Simulation summary

r2SCAN meta-GGA gives the (001) surface of WTiIr2O8 (space group Immm) (9.8 Å film) a surface energy of 1.02 J/m².
optB88-vdW predicts that a neutral vacant silicon site (VSi) (9-fold site) in Sr<sub>5</sub>Si<sub>3</sub> (space group I4/mcm) (32-site supercell) has a density of states within about 0.4 eV of the Fermi energy of 0.423 states/eV per atom.
DFT (PBE) predicts that ordered Hf<sub>0.125</sub>Zr<sub>0.875</sub>N (space group C2/m) has a density of states within about 0.4 eV of the Fermi energy of 0.326 states/eV per atom.
MACE-MPA-0 (machine-learned potential) gives Cu substituting for Cd in CdAl2HfO6 (space group P-3m1) (1 in 4) a substitutional energy of 1.84 eV.
DFT-LDA predicts that an atomically thin sheet of MoSeTe (space group Pnma) (1 layer thick) (remark: doubtful) has a density of states within about 0.2 eV of the Fermi energy of 0.187 states/eV per atom.
MACE-MPA-0 (machine-learned potential) gives MgCd<sub>2</sub>Zn<sub>3</sub>O<sub>6</sub> (space group Pmmm) an enthalpy of formation of -1.49 eV atom⁻¹.
r2SCAN meta-GGA gives hafnium(IV) silicate (space group Cmmm) an atomic volume of 10.1 A^3/atom. Measurements on HfSiO4 (I41/amd) find a volume of 10.73 Å³/atom (diffraction).
rSCAN gives the (001) surface of RhSn (space group P213) (10.2 Å film) (remark: doubtful: it includes the strain energy of another functional's geometry) a surface energy of 1.01 J/m².
r2SCAN meta-GGA predicts that substitutional indium on the tin site in KLiSnN2 (space group P-4m2) (doped with 25% indium) has an a-axis length of 3.740 angstrom, a c-axis length of 6.216 angstrom, a ⟨d⟩ from the doped site to its 4 NNs of 2.158 angstrom and a relative change in mean atomic volume of 1.416 %.
r2SCAN meta-GGA predicts that ordered Al<sub>0.5</sub>In<sub>1.5</sub>PO<sub>5</sub> (space group P1) has an atomic volume of 12.4 A^3/atom.
PBE0 predicts that a substitutional tellurium impurity at the arsenic site (TeAs) in aluminium arsenide (substitution level 1/16) has a theoretical widest gap in the density of states around E<sub>F</sub> of 1.910 eV and a theoretical energy separation between the highest filled and lowest empty states of 0.000 eV. Experimentally, undoped AlAs (F-43m) has a band gap of 2.16 eV.
DFT (PBEsol) predicts that the (11-20) surface plane of WC-type tantalum(IV) carbide (slab thickness = 7.6 Å) has a mean distance to the closest neighbouring atom of 2.140 angstrom, a film thickness (nucleus to nucleus) of 5.812 angstrom and a shortest interatomic distance of 2.038 angstrom.
DFT-LDA gives the (11-20) surface plane of silver tantalate (space group R-3c) (slab thickness = 8.2 Å) an E<sub>vac</sub> − E<sub>VBM</sub> of 6.17 eV.
rev-vdW-DF2 predicts that WMoSSe3 (space group P3m1) has an a-axis length of 3.267 angstrom and a c-axis length of 12.89 angstrom.
DFT (PBE) predicts that a (001)-cut slab of ordered Zr<sub>0.5</sub>Ti<sub>0.5</sub>O<sub>2</sub> (~8 Å thick ({001} of the parent tetragonal lattice), outermost O replaced by S) has an EA of 5.35 eV.
DFT (PBE) predicts that the (001) surface of rock-salt MgS (space group Fm-3m) (10.4 Å film) has an E<sub>vac</sub> − E<sub>VBM</sub> of 5.56 eV.
DFT (PBE) gives diiron trioxide (space group R-3c) (remark: doubtful: it includes the strain energy of another functional's geometry) an enthalpy of formation of -1.12 eV atom⁻¹. In experiments on Fe2O3 (α, R-3c), the formation enthalpy is -196.5 kcal/mol, or -1.7042 eV/atom (298 K).
DFT (PBE) gives the (11-20) surface of nickeline (NiAs) (space group P63/mmc) (3.6 Å film) a surface energy of 0.54 J/m².
HSE06 hybrid DFT predicts that a substitutional arsenic impurity at the tellurium site (AsTe) in a sheet of molybdenum(IV) telluride (7.14% As doping) (remark: doubtful) has a workfunction of 5.19 eV.
WC gives the (110) surface plane of copper (slab thickness = 8.7 Å) (remark: doubtful: it includes the strain energy of another functional's geometry) a surface energy of 1.88 J/m². As measured, Cu (Fm-3m) has a mean surface energy of 1.72 J/m² (solid at melting point).
DFT (PBEsol) gives an atomically thin sheet of ordered Ta<sub>0.5</sub>Nb<sub>0.5</sub>SSe (space group Cm) (1 layer thick) a density of states within about 0.2 eV of the Fermi energy of 0.712 states/eV per atom.
DFT (PBE) predicts that a (11-20)-cut slab of tantalum(III) nitride (thickness ≈ 10 Å, W substituted for the outermost Ta) has a density of states within about 0.2 eV of the Fermi energy of 0.411 states/eV per atom.
DFT (PBEsol) gives the (100) surface of TaWGe2Si2 (space group C2/m) (12.3 Å film) a workfunction of 4.30 eV.
HSE06 hybrid DFT gives a substitutional bromine impurity at the sulfur site (BrS) (site 2 of 4) in ordered W<sub>0.75</sub>Mo<sub>0.25</sub>S<sub>2</sub> (space group Pmm2) (substitution level 1/16) (remark: doubtful: the moment doesn't fit the electron count, so bands are partly filled on this k-mesh) a theoretical widest gap in the density of states around E<sub>F</sub> of 0.745 eV, a theoretical energy separation between the highest filled and lowest empty states of 0.000 eV, a total spin magnetic moment of the cell of 0.500 μB and a maximum site-projected spin moment of 0.108 μB. In the lab, W0.75Mo0.25S2 (alloy, P63/mmc) shows a band gap of 2.27 eV (1 layer, 300 K, scanning tunnelling spectroscopy).
DFT (PBEsol) predicts that PbBiSbO<sub>3</sub>S<sub>3</sub> (space group P1) has an atomic volume of 19.5 A^3/atom.
PET-OMAD-S+D3(BJ) (machine-learned potential) gives ordered LiZn<sub>0.5</sub>Cd<sub>0.5</sub>P (space group P-4m2) an atomic volume of 16.0 A^3/atom.
revPBE gives the (100) surface plane of δ-dinickel silicide (slab thickness = 9.8 Å) a density of states within about 0.2 eV of the Fermi energy of 0.488 states/eV per atom.
DFT (PBEsol) gives the (10-10) surface of Ta2NbP3 (space group P-62m) (14.8 Å film) a density of states within about 0.2 eV of the Fermi energy of 0.371 states/eV per atom.
PBEsol+D3(BJ) gives a neutral germanium-on-magnesium antisite (GeMg) (site 2 of 2) in ordered MgGe<sub>0.5</sub>Si<sub>0.5</sub>O<sub>3</sub> (space group R3) (40-site supercell) a theoretical widest gap in the density of states around E<sub>F</sub> of 2.630 eV and a theoretical energy separation between the highest filled and lowest empty states of 2.630 eV.
r2SCAN meta-GGA gives the (10-10) surface plane of wurtzite indium monoantimonide (space group P6<sub>3</sub>mc) (slab thickness = 15.9 Å) (remark: doubtful: it includes the strain energy of another functional's geometry) a surface energy of 0.39 J/m².
DFT (PBEsol) gives a neutral niobium-on-titanium antisite (NbTi) in TiNbCuAl<sub>5</sub> (space group P4/mmm) (32-site supercell) a density of states within about 0.4 eV of the Fermi energy of 0.669 states/eV per atom.
r2SCAN meta-GGA gives a neutral Te interstitial in Cd3Zn3Se2Te4 (space group P3m1) (36-atom cell, from the pure elements) (remark: doubtful: it includes the strain energy of another functional's geometry) a formation energy of 1.85 eV.